[MVS] LiLa₂AuO₂S₂ in P4̄m2, tetragonal: calculated band gap = 2.31 eV
[r2SCAN] InTaO₄ (indium tantalum oxide) in Cmmm, orthorhombic, on the lattice of GaTaO4 (remark: without LO-TO splitting): ω_max(Γ) = 969 1/cm; vs experimental value: unstrained InTaO4 (P2/c): highest zone-centre phonon = 829 cm⁻¹ (powder, Raman scattering)
[r²SCAN+D3(BJ)] Ga₂SSe₂ in Imm2, orthorhombic (remark: doubtful: it includes the strain energy of another functional's geometry): E_f = -0.75 eV atom⁻¹
[r2SCAN] ordered InP₀.₈Sb₀.₂ in R3m, rhombohedral: calculated band gap = 0.00 eV
[HSE06] RuNiGaSi (ruthenium nickel gallium silicide) in Pmmm, orthorhombic: lowest optical-branch frequency at the BZ center (negative for an imaginary mode) = 114.3 1/cm
[HSE06] TiTaPtAl₃ intermetallic in Amm2, orthorhombic: calculated band gap = 0.00 eV
[HSE06] BeMgGe₂As₄ in I4̄2m, tetragonal: calculated smallest direct gap = 0.598 eV
[r2SCAN] ordered Ga₀.₂Al₀.₈Sb in Cm, monoclinic: electron band mass = 0.22 m_0
[rev-vdW-DF2] Cu₂ZnHfS₂Te₂ in Fmm2, orthorhombic, at 4 GPa: mean atomic volume = 22.6 Å3/atom
[r2SCAN] K₄Na₂AsSb in P6̄m2, hexagonal: lowest optical-branch frequency at the BZ center (negative for an imaginary mode) = 47.21 1/cm
[MACE-MPA-0+D3(BJ) (machine-learned potential)] Ag2InGaGeO6 in C2: bulk elastic modulus = 100 GPa
[PBEsol] SrCaRu2Ge2 in P4mm: mean atomic volume = 21.4 Å3/atom
[r2SCAN] Fe₃Co₄Ge (iron cobalt germanide) in P4/mmm, tetragonal, at 8 GPa (remark: without LO-TO splitting): ω_max(Γ) = 327 1/cm
[PBEsol] PdAuMg intermetallic in I4mm, tetragonal: basal-plane ρλ = 11.51 10⁻¹⁶ Ω m², ρλ product along [001] = 9.857 10⁻¹⁶ Ω m²
[PBEsol] H₄NF in P4̄3m, cubic: lowest optical-branch frequency at the BZ center (negative for an imaginary mode) = 240.3 1/cm
[PBEsol] In2AlGaS4 in I-42m: E_f = -0.67 eV atom⁻¹